Computed values

We ran B3PW91 on ordered In0.25Ga0.25Al0.5Sb (Pmm2) and found that its calculated lowest direct bandgap is 1.499 eV.
We ran SCAN+rVV10 on GaAgGeSe4 (I-4) (under uniaxial strain of +2.4% in the [100] direction) and found that its calculated lowest direct bandgap is 1.439 eV. Experimentally, unstrained Ag0.5Ga0.5Ge0.5Se2 (alloy, I-42d) has a band gap of 1.86 eV.
We ran r²SCAN+D3(BJ) on YLuO3 (P2_1/m) (cell parameters taken from LaYO3) and found that its calculated lowest direct bandgap is 3.366 eV.
When BiZn3Sr3As2H3 (R3) (pressurized to 2.5 GPa) is calculated with HSE, the calculated lowest direct bandgap is 1.934 eV.